First-principles data

compound  space group  case  expt.  functional  remark  result
LaBiAl2O6  P-3m1  -  -  DFT (PBEsol)  doubtful: it includes the strain energy of another functional's geometry  ΔEf -2.5 eV/atom
Ag5CuSn2  Pmm2  +1.2% uniaxial strain along [100]  -  DFT (PBE)  -  maximum first-shell bond length around tin 3.057 Å; average transverse strain -0.454 %
Cu₃CoNi₂P₃  Amm2  -1.5% (010) biaxial strain  -  DFT (PBE)  doubtful  lattice strain Δd/d0 of the (010) planes 1.874 %
beta-zinc metaphosphate  -  uniaxial strain ∥ [010]: -0.5%  -  DFT (PBEsol)  -  energy difference ΔE with respect to the unstrained lattice 0.130 meV/atom; longitudinal stress in uniaxial tension (+) or compression (−) -0.303 GPa
TaVN₂  P-6m2  ordered P-6m2 structure with 100% unlike-atom pairs  -  r2SCAN meta-GGA  -  density 9.486 g/cm3; average nearest-neighbour interatomic distance 2.039 Å
Sc₂GaN₃  P3m1  ordered P3m1 structure with 17% unlike-atom pairs  -  PET-MAD-S 1.6 (machine-learned potential)  -  ΔEf -1.5 eV/atom
Ba₃Ti₂SnO₉  Cmmm  -2% (001) biaxial strain  -  MACE-MPA-0 (machine-learned potential)  -  volume 13 Å³ per atom
Na2Sb4O11  R-3c  +1% biaxial strain in the (10-10) plane  -  r2SCAN meta-GGA  -  energy difference ΔE with respect to the unstrained lattice 1.644 meV/atom; avg. in-plane stress (+ = tension) 2.412 GPa
vanadium mononitride  P6₃/mmc  -  -  GFN1-xTB (tight binding)  -  E − E_rocksalt 112.6 meV/atom
RuPtInSb  Cm  -  -  SevenNet-l3i5 (machine-learned potential)  -  ΔEf -0.2 eV/atom
Ti2TaNbN4  R3m  -0.8% biaxial strain in the (0001) plane  -  r2SCAN meta-GGA  -  volume 10 Å³ per atom
BePbCTe  I2₁2₁2₁  -  -  DFT (PBE)  -  calculated energy band gap 0.0 eV
L12 MgAg₃  -  +1.5% (001) biaxial strain  -  optB88-vdW  -  frequency of the lowest Γ-point optical mode (negative values denote imaginary frequencies) 96.59 1/cm
ZnSiN2  R3m  -  -  PBE0  -  calculated energy band gap 2.7 eV
D022 vanadium trialuminide  -  -  -  r2SCAN meta-GGA  doubtful  DOS near EF (about ±0.2 eV) 0.157 states/eV per atom
LiZnP  F-43m  -  volume = 16.08 Å³/atom (diffraction)  PET-OMAD-S (machine-learned potential)  -  volume 15 Å³ per atom
Si7Ge  P-43m  +2.4% biaxial strain in the (001) plane  -  r2SCAN meta-GGA  -  density 2.659 g/cm3; average nearest-neighbour interatomic distance 2.387 Å; shortest Ge–neighbor distance in the first coordination shell 2.415 Å; maximum first-shell bond length around germanium 2.415 Å; lattice strain Δd/d0 of the (001) planes -1.757 %
PNbS₄  I-4  +1% (001) biaxial strain  -  SevenNet-l3i5 (machine-learned potential)  -  volume 28 Å³ per atom
Ba₂PtCdC₆  Fm-3m  -  -  MACE-MPA-0 (machine-learned potential)  -  bulk elastic modulus 63 GPa
In₅GaP₂Sb₄  Cm  -1% (001) biaxial strain  -  PET-MAD-S 1.6+D3(BJ) (machine-learned potential)  -  energy difference ΔE with respect to the unstrained lattice 1.910 meV/atom; avg. in-plane stress (+ = tension) -1.052 GPa
cubic sodium selenoantimonate  -  +2% biaxial strain in (001), no Poisson relaxation  -  GLLB-SC  -  calculated minimum direct band gap 2.151 eV
In₅P₄As  Imm2  -  -  SevenNet-l3i5 (machine-learned potential)  -  volume 27 Å³ per atom
WMo  Cmmm  -  -  SevenNet-0 (machine-learned potential)  -  ΔEf 0.0 eV/atom
CsKSiF₆  F-43m  -  -  HSE06@PBE  -  calculated energy band gap 9.4 eV